First-principles data

Calculations on Pb1 S4 Sc2 in Pnma with PBE0 yield a computed lowest direct bandgap of 3.333 eV.
Calculations on Cd7 S6 Se1 in R3m (-1.5% biaxial strain in the (0001) plane) with PBE yield a computed lowest direct bandgap of 0.632 eV.
Calculations on W4S7Se in P3m1 with HSE06@PBE yield a computed lowest direct bandgap of 1.837 eV.
Measurements on BaTiO3 (P4mm) find a smallest direct gap of 3.13 eV (tetragonal, single crystal, 298 K, from k^2 extrapolation, optical absorption edge). With PBEsol, we obtain for tetragonal BaTiO3 in P4mm a computed lowest direct bandgap of 2.350 eV.
With GLLB-SC, we obtain for ordered Ga0.5Al0.5N in P3m1 (-2% biaxial strain in the (0001) plane) a computed lowest direct bandgap of 4.683 eV.
Calculations on Ba2 O6 Sn1 Ti1 in P4/mmm with WC yield a computed lowest direct bandgap of 1.866 eV.
With HSE06@PBE, we obtain for SnGe3Si2N8 in Pm (+2.4% uniaxial strain along [100], other dimensions held) a computed lowest direct bandgap of 3.345 eV.
Experiment gives unstrained GeS (Pnma) a smallest direct gap of 1.59 eV (single crystal, 295 K, photoreflectance). With rev-vdW-DF2, we obtain for orthorhombic GeS (+2% biaxial strain in the (100) plane) a computed lowest direct bandgap of 1.491 eV.
Calculations on a sheet of SnTe (+0.75% uniaxial strain in its plane, at right angles to a shortest lattice vector) with PBEsol (remark: doubtful: the k-points may have missed a band edge, or a crossing of bands) yield a computed lowest direct bandgap of 0.665 eV.
As measured, Ba0.5Sr0.5TiO3 (alloy, Pm-3m) has a smallest direct gap of 3.96 eV (film, optical transmittance). Calculations on ordered Ba0.5Sr0.5TiO3 in P4/mmm (+1.5% uniaxial strain along [001], other dimensions held) with revPBE yield a computed lowest direct bandgap of 1.959 eV.
Calculations on Na2BiSbTe4 in C2/m with PBEsol yield a computed lowest direct bandgap of 1.151 eV.
When B1 N1 (hexagonal (layered), P63/mmc) is measured, the smallest direct gap is 6.42 eV (film, 300 K, photocurrent excitation spectroscopy). With GW (G₀W₀@PBE), we obtain for B1 N1 in Fmm2 (+4.5% biaxial strain in the (010) plane) a computed lowest direct bandgap of 5.740 eV.
Experiment gives unstrained S2 W1 (P63/mmc) a smallest direct gap of 1.98 eV (300 K, A exciton transition energy, exciton binding not added). With LDA, we obtain for S2 W1 in P63/mmc (+3% biaxial strain in the (0001) plane) a computed lowest direct bandgap of 1.478 eV.
Calculations on a 2D sheet of ordered InTe0.25Se0.625S0.125 with PBE+D3(BJ) yield a computed lowest direct bandgap of 1.550 eV.
As measured, GeO2 (P42/mnm) has a band gap of 4.68 eV (rutile, 10 K, optical absorption). Calculations on argutite (GeO2) with PBEsol (remark: doubtful) yield a computed lowest direct bandgap of 1.438 eV.
Calculations on Bi3 Br2 Ca6 Cl1 in P31m with PBE0@PBE yield a computed lowest direct bandgap of 2.250 eV.